First-principles data

half-Heusler TbNiSb [F-43m] | r²SCAN (remark: signs depend on the cell's orientation) | d14 coefficient for second-harmonic generation: -207 pm/V
Zn3TeS2 [Cc] | r²SCAN | zinc phonon band centre: 144 cm^-1 | tellurium phonon band centre: 125 cm^-1 | sulfur phonon band centre: 263 cm^-1
apatite-type Ba2La3Si3O12F, at 600 K | r²SCAN | median free path ℓ of the phonons that carry heat: 21 nm | median v_g of heat-carrying phonons: 2.7 km/s | median heat-carrier lifetime: 6.7 ps
SrCu2(BO3)2 [I-42m] | r²SCAN | formation energy per atom: -2.10 eV per atom
Ca2AlRhO5 [Cmc21] | r²SCAN | C11: 291 GPa | C12: 89.5 GPa | C13: 57.4 GPa | C22: 354 GPa | C23: 98.0 GPa | C33: 126 GPa
Cs2CuBr4 [Pnma] | r²SCAN+rVV10 | rms displacement u_rms of Cs along [100] at T = 298 K: 0.178 Å | b-axis RMS displacement of Cs at 298 K: 0.232 Å | rms vibrational amplitude of cesium in the c direction at 298 K: 0.184 Å | rms displacement u_rms of Cu along [100] at T = 298 K: 0.161 Å | b-axis RMS displacement of Cu at 298 K: 0.163 Å | rms vibrational amplitude of copper in the c direction at 298 K: 0.166 Å
Ba2ZrTiO6 [Fm-3m], 1s core orbital of oxygen | HSE | electron binding energy with the valence band edge E_v taken as zero: 526.14 eV
In2ZrBr6 [P4/mnc], electrons | r²SCAN + spin-orbit coupling | thermopower S with 1e+18 carriers/cm³ at 900 K: -747 μV/K | thermopower S with 1e+19 carriers/cm³ at 900 K: -548 μV/K | thermopower S with 1e+20 carriers/cm³ at 900 K: -351 μV/K | thermopower S with 1e+21 carriers/cm³ at 900 K: -161 μV/K
B2 VRu [Pm-3m], at 600 K | r²SCAN (remark: metallic, and in good metals electrons carry most of the heat; the lattice part leaves out scattering by electrons, so may be too high) | lattice thermal conductivity (k_L): 7.6 W m-1 K-1 | isotopically pure lattice thermal conductivity: 7.7 W m-1 K-1 | phonon thermal conductivity κ_ph in grains of size 100 nm: 6.6 W m-1 K-1 | lattice heat diffusivity: 2.5 mm²/s | isochoric heat capacity Cv: 3.03 MJ/(m³ K) | anharmonic linewidth/frequency (heat-capacity-weighted, %): 2.5
CaAg2SiTe4 [I-42m], holes | r²SCAN + spin-orbit coupling | thermopower S with 1e+18 carriers/cm³ at 900 K: 684 μV/K | thermopower S with 1e+19 carriers/cm³ at 900 K: 486 μV/K | thermopower S with 1e+20 carriers/cm³ at 900 K: 294 μV/K | thermopower S with 1e+21 carriers/cm³ at 900 K: 128 μV/K
In2Te2Se [I4_1md] | r²SCAN | refractive index for light polarized perpendicular to the c axis: 2.484 | n_c: 2.388
SrNb8O14 [Pbam] | r²SCAN | strontium phonon band centre: 90 cm^-1 | niobium phonon band centre: 243 cm^-1 | oxygen phonon band centre: 429 cm^-1
FeScF6 [R-3] | r²SCAN+U and HSE06 | highest LO frequency of the IR-active modes: 678 cm^-1
Ge2(BF4)F3 [Pnma] | r²SCAN+rVV10 | B–F nearest-neighbor distance: 1.40 Å | Ge–F nearest-neighbor distance: 1.93 Å
Rb3VF6 [C2/m] | r²SCAN+U and HSE06 | static dielectric constant κ: 6.2
CaPtGeO6 [P-31c], at 600 K | r²SCAN | cubic force at classical thermal amplitudes (% of harmonic): 19 | percentage share of four-phonon interactions in the scattering of heat-conducting phonons: 8 | wave-like tunneling share of κ_L in percent: 7
NaSr4Sb3O12 [P2_1/c], at 600 K | r²SCAN | frequency at 50% cumulative lattice thermal conductivity for 100 nm grains: 57 cm^-1 | frequency at 90% cumulative lattice thermal conductivity for 100 nm grains: 307 cm^-1
Eu2VO4 [C2/m] | r²SCAN+U | average volume per atom: 12.9 Å^3/atom; vs experiment: Eu2VO4 (I4/mmm): volume 13.06 Å³/atom (diffraction)
NaZn(SO4)F [C2/c] | r²SCAN | formation energy per atom: -1.95 eV per atom
CuFeV4O12 [C2] | r²SCAN+U and HSE06 | highest thickness-shear piezoelectric coupling K²: 0.8 % | largest effective transverse piezoelectric coefficient of a clamped film: 0.31 C m⁻² | energy-harvesting figure of merit FOM_max: 0.96 GPa
Y3CrO6 [R-3], at 300 K | r²SCAN+U | 50% quantile of the κ_L-weighted phonon frequency distribution: 65 cm^-1 | 90% quantile of the κ_L-weighted phonon frequency distribution: 160 cm^-1
SnGe3Te4 [R3m] | r²SCAN + spin-orbit coupling (remark: The undoped crystal's own electrons and holes change the coefficient by 10 μV/K or more up to 10¹⁸ per cm³ at 300 K, up to 10¹⁹ at 600 K and up to 10¹⁹ at 900 K, and the second set's often at heavier doping and lower temperature too. Those values hang on the gap, and on giving electrons and holes the same relaxation time. r2SCAN usually makes a gap too narrow. HSE06 gives these bands a gap of 0.17 eV) | intrinsic carrier density at room temperature: 2.4e+17 cm^-3 | intrinsic carrier density at 600 K: 2.8e+18 cm^-3 | intrinsic carrier density at 900 K: 1.3e+19 cm^-3
TlHgAsS3 [Cmce] | r²SCAN + spin-orbit coupling | intrinsic carrier density at 900 K: 1.2e+16 cm^-3
alpha-Zn3(PO4)2 [C2/c] | r²SCAN | Frohlich constant for electrons: 2.44 | electron polaron binding energy E_p: 138 meV | polaron effective mass m*_p (electron): 0.73 m0 | hole Fröhlich coupling constant: 7.25 | average energy of the polar longitudinal-optic modes: 55 meV